## tetragonal NiLiSbO₄ (No. 91)
r²SCAN+U results
volume per atom: 11.2 Å³/atom

## Sc$_{9}$Te$_{2}$ (Cmc2$_{1}$)
r²SCAN+rVV10 results
elongation of the Wulff polyhedron: 1.03
degree of flatness of the equilibrium particle shape: 1.159
percentage area of the main crystallographic form in the equilibrium habit: 23 %
⟨γ⟩_Wulff: 1.27 J/m²
formation energy ΔE$_{f}$ for a 5 nm crystallite: -0.283 eV per atom
degree of sphericity of the equilibrium crystal habit: 0.95

## Ti$_{3}$O$_{4}$ (I4/mmm)
PBEsol results
shear modulus μ: 129 GPa
Young's modulus: 326 GPa

## chalcopyrite SnCdAs$_{2}$ (I$\bar{4}$2d)
r²SCAN+rVV10 results
ΔE$_{f}$: -0.18 eV per atom
experimental value: formation enthalpy -60.7 kJ/mol

## SbBF$_{8}$ (Cmcm)
r2SCAN results
shear modulus μ: 4 GPa
Young's modulus: 11 GPa

## Bi$_{2}$Au$_{3}$Na$_{3}$ (R$\bar{3}$m)
r²SCAN+rVV10 results
volume per atom: 25.1 Å³/atom

## InTi$_{2}$N MAX phase, (0001) face
PET-MAD, on structures that it relaxed and DFT didn't results
remark: on the Ti side of (0001), next to Ti
CO dissociation barrier from the adsorbed state, with energies and relaxed structures from a machine-learned interatomic potential: 0.97 eV
CO dissociation TS energy from a machine-learning potential on structures it optimized: -2.13 eV
E$_{ads}$(dissociated CO, adjacent fragments, MLIP//MLIP): -5.12 eV

## BiSbTe$_{3}$ (R3m)
r²SCAN+rVV10 results
calculated density: 6.98 g/cc
E$_{hull}$ (compound itself excluded from the hull): 2 meV per atom
crystal binding energy relative to isolated atoms: 2.77 eV per atom

## Sc$_{2}$Ba$_{3}$O$_{6}$ (I4/mmm)
HSE06 results
calculated minimum direct band gap: 3.43 eV
bandgap calculated with spin–orbit coupling (SOC): 3.43 eV
calculated density: 5.41 g/cc
E$_{hull}$ (compound itself excluded from the hull): -12 meV per atom

## KCaBr3 (Pnma)
r2SCAN results
ΔE$_{f}$: -2.21 eV per atom

## sarcopside Fe3(PO4)2 (P21/c)
r²SCAN+U results
calculated density: 3.91 g/cc
E$_{hull}$ (compound itself excluded from the hull): -26 meV per atom
experimental value: density 3.94 g/cm³ (sarcopside, calculated from X-ray cell)

## CaNb2O4 (Pbcm)
the study of doping limits (r²SCAN, against HSE06's band edges) results
Fermi-level limit for hole doping, measured upward from the top of the valence band: -1.20 eV
n-type doping limit below the conduction band minimum: 0.36 eV

## Nb$_{4}$O$_{5}$ (P4$_{2}$/nmc), (201) face
the study of adsorption in HSE06+D4 (starting from r²SCAN's structures) results
H adsorption energy (HSE06+D4): -1.02 eV

## Ta$_{3}$MnLu$_{12}$O$_{28}$ (C2)
r2SCAN results
shear modulus μ: 84 GPa
Young's modulus: 213 GPa

## t-ZrO$_{2}$
r2SCAN results
⟨γ⟩_Wulff: 1.26 J/m²
percentage area of the main crystallographic form in the equilibrium habit: 49 %
degree of flatness of the equilibrium particle shape: 1.23
elongation of the Wulff polyhedron: 1
degree of sphericity of the equilibrium crystal habit: 0.903
formation energy ΔE$_{f}$ for a 5 nm crystallite: -3.597 eV per atom
experimental value: ZrO2 (tetragonal, P42/nmc): mean surface energy 0.9 J/m² (nanostructure, surface enthalpy, nanocrystalline samples, area from XRD crystallite size, oxide melt solution calorimetry)

## Au$_{2}$O$_{7}$Se$_{2}$ (Pba2)
r²SCAN+rVV10 results
compression modulus: 43 GPa

## Hg$_{2}$Rb$_{3}$Cl$_{7}$ (I4/mmm)
r2SCAN results
calculated density: 4.02 g/cc
E$_{hull}$ (compound itself excluded from the hull): 22 meV per atom
crystal binding energy relative to isolated atoms: 2.55 eV per atom

## Cd5Al2Te8 (I-4m2)
r²SCAN+rVV10 results
shear modulus μ: 15 GPa
Young's modulus: 40 GPa

## ordered TiGe$_{0.5}$Si$_{0.5}$ (P2$_{1}$/m), Ne at an interstitial site
r2SCAN results
single-atom neon binding energy in the host: -5.89 eV
V(host + one Ne atom) − V(host): 16.3 Å^3
change in total magnetic moment of the cell on adding one Ne atom: 0.00 Bohr magnetons

## Ba4CdSn11O16 (Pm), (001) surface
r2SCAN results
surface energy σ: 0.40 J/m²

## RaNb2O6 (Pbam)
HSE06 results
calculated minimum direct band gap: 4.63 eV

## Ta4SiC2 (Cmcm), (130) surface
r2SCAN results
work function φ: 4.11 eV

## AlRh$_{3}$Mg$_{2}$ (Cmmm)
r2SCAN results
magnetic moment: 0.00 Bohr magnetons per atom

## Sc3RhC4 (C2/m)
r2SCAN results
calculated density: 5.12 g/cc
E$_{hull}$ (compound itself excluded from the hull): -28 meV per atom
crystal binding energy relative to isolated atoms: 6.62 eV per atom
D(E$_{F}$): 0.19 per eV per atom

## Ga$_{2}$AgAsSe$_{2}$ (Cc)
HSE06 results
calculated minimum direct band gap: 1.07 eV

## Ge$_{32}$SbSe$_{31}$ (Pm$\bar{3}$m)
r2SCAN results
calculated density: 5.72 g/cc
E$_{hull}$ (compound itself excluded from the hull): 110 meV per atom
crystal binding energy relative to isolated atoms: 3.32 eV per atom
D(E$_{F}$): 0.11 per eV per atom

## ordered Hf$_{0.25}$Ti$_{0.75}$N (Cmmm)
r2SCAN results
calculated density: 7.77 g/cc
E$_{hull}$ (compound itself excluded from the hull): 25 meV per atom
D(E$_{F}$): 0.41 per eV per atom

## Y$_{2}$O$_{3}$ (R$\bar{3}$)
an estimate of Ce³⁺'s light (PBEsol ΔSCF and a learned potential's force constants, scaled to measurement) results
estimated Ce³⁺ 5d→4f emission energy: 2.39 eV

## In$_{2}$TlI$_{3}$ (P2$_{1}$/m)
r²SCAN+rVV10 results
calculated density: 6.11 g/cc
E$_{hull}$ (compound itself excluded from the hull): 3 meV per atom
crystal binding energy relative to isolated atoms: 2.59 eV per atom

## LuNaTe$_{2}$ (R$\bar{3}$m)
r²SCAN+rVV10 results
volume per atom: 30.1 Å³/atom

## monoclinic VAg$_{3}$O$_{4}$, (11$\bar{1}$) face, atoms: as cut, against: SiC
band alignment (HSE06, as a correction to r²SCAN) results
HSE06 electron injection barrier from cubic SiC: 0.77 eV
E$_{v}$(cubic SiC) − E$_{v}$ at the HSE06 level: -0.64 eV
HSE06 minimum band offset with respect to cubic SiC: -0.64 eV

## C$_{6}$O$_{2}$F$_{4}$ (P2$_{1}$/c), Al on the C site
r²SCAN+rVV10, against HSE06's band edges results
deepest defect level measured from the nearest band edge: 1.12 eV